With PBEsol, we obtain for Sn3In in Pm-3m an electronic DOS in a window of about ±0.2 eV centered on the Fermi energy of 0.547 states/eV per atom and a mean Fermi velocity ⟨v_F⟩ of 9.318 10⁵ m/s. With r2SCAN, we obtain for BaCo2HfO6 in R-3c a net magnetic moment μ of 0.00 μB/atom. With PET-OMat-S (machine-learned potential), we obtain for Ir3Co7 in P3m1, #156 (+0.5% biaxial strain in the (0001) plane) a total energy per atom referenced to zero strain of 0.835 meV/atom and a mean in-plane stress (negative in compression) of 2.159 GPa. With PBE+D3, we obtain for Cd2STe in P3m1, #156 a Hill-averaged shear modulus G_H of 11.55 GPa, a Young's modulus (Voigt–Reuss–Hill average) of 32.00 GPa, an elastic stiffness coefficient c11 of 63.75 GPa, an elastic stiffness coefficient c12 of 40.25 GPa, an elastic stiffness coefficient c13 of 34.05 GPa and an elastic stiffness coefficient c33 of 77.12 GPa. Calculations on SrCa3Zn2As4 in Amm2, #38 with r2SCAN yield a ΔH_f of -1.00 eV/atom. Calculations on InAuO in Cmme with PBEsol yield a ΔH_f of -0.27 eV/atom. Calculations on AlB5As6 in Amm2 (at 2 GPa) with PBE+D3(BJ) (remark: doubtful) yield an electronic DOS in a window of about ±0.4 eV centered on the Fermi energy of 0.097 states/eV per atom. Calculations on Ba3B2As4 in P212121 (-2% biaxial strain in the (010) plane) with SevenNet-l3i5+D3(BJ) (machine-learned potential) yield a total energy per atom referenced to zero strain of 3.058 meV/atom and a mean in-plane stress (negative in compression) of -0.726 GPa. With GFN1-xTB (tight binding), we obtain for InGa2ScN4 in P-42m (-2% uniaxial strain along [100]) a mean atomic volume of 11.9 A^3/atom. Calculations on HfNbN2 in P3m1, #156 with PBE yield an electronic DOS in a window of about ±0.2 eV centered on the Fermi energy of 0.695 states/eV per atom and a mean Fermi velocity ⟨v_F⟩ of 2.739 10⁵ m/s. As measured, MnSi (B20, P213) has an ordered moment of 0.4 μB (for Mn, approximate, helical ordered state). Calculations on MnSi in P63/mmc (started as NiAs type) with PBEsol yield an electronic DOS in a window of about ±0.2 eV centered on the Fermi energy of 0.929 states/eV per atom, a mean Fermi velocity ⟨v_F⟩ of 2.954 10⁵ m/s, a spin polarization near E_F of -4.75 %, a largest single-site spin moment (m_max) of 0.157 μB and a ΔE relative to P213 of 149.9 meV/atom. Calculations on YScInN3 in Cm, #8 with PBEsol yield a ΔH_f of -1.23 eV/atom. Calculations on W4GaAlC2 in P-6m2, #187 with LDA yield an electronic DOS in a window of about ±0.2 eV centered on the Fermi energy of 0.555 states/eV per atom. Experimentally, unstrained SiC (P3m1) has a volume of 10.34 Å³/atom (diffraction). With MACE-MPA-0 (machine-learned potential), we obtain for 21R-SiC (-1% uniaxial strain along [0001]) a mean atomic volume of 10.5 A^3/atom. In the lab, SnSe2 (trigonal, P-3m1) shows a density of 6.01 g/cm³. With PBE+D3(BJ), we obtain for SnSe2 in Pa-3, #205 a calculated density of 6.130 g/cm³, a ⟨d_NN⟩ of 2.744 Å, an a-axis length of 6.692 Å and a minimum Sn–neighbor distance d_min of 2.744 Å. As measured, Bi (R-3m) at ambient pressure has a volume of 35.07 Å³/atom (78 K, diffraction). Calculations on Bi-V (at 0.5 GPa) with PBE yield a mean atomic volume of 31.2 A^3/atom. Calculations on Zr2Mo5CrN8 in P2/m, #10 with PBEsol yield an a-axis length of 4.955 Å, a lattice parameter b of 2.881 Å, a unit-cell parameter c of 11.30 Å, a calculated density of 8.508 g/cm³, a ⟨d_NN⟩ of 2.131 Å and an angle between the a and c axes of the conventional cell of 90.11 degrees. With PBEsol, we obtain for Ga2AsSb in Cm a calculated density of 6.769 g/cm³, a ⟨d_NN⟩ of 2.652 Å, an a-axis length of 5.943 Å, a lattice parameter b of 5.318 Å, a unit-cell parameter c of 5.999 Å and an angle between the a and c axes of the conventional cell of 119.6 degrees. Calculations on a sheet of AlBr3 with PBEsol yield an E_vac − E_CBM of 2.96 eV. With PBE, we obtain for Pt3CoB4 in Pm, #6 an electronic DOS in a window of about ±0.2 eV centered on the Fermi energy of 0.242 states/eV per atom. Measurements on unstrained Lu2O3 (Ia-3) find a band gap of 5.5 eV (optical edge). Calculations on A-type Lu2O3 in P-3m1 (+1.5% biaxial strain in the (0001) plane) with HSE06@PBE yield a calculated band gap of 5.76 eV. With vdW-DF-cx, we obtain for K2ReF4Cl2 in P4/mmm, #123 a spin polarization near E_F of -5.88 % and a largest single-site spin moment (m_max) of 2.866 μB. Calculations on CoPt4Ni3Si8 in Pm, #6 (+2.4% uniaxial strain along [001]) with PET-OMat-S (machine-learned potential) yield a mean atomic volume of 13.8 A^3/atom. With PBE, we obtain for ZrTiSi2 in Pmn2_1, #31 (+1.5% uniaxial strain along [100]) a mean atomic volume of 16.5 A^3/atom.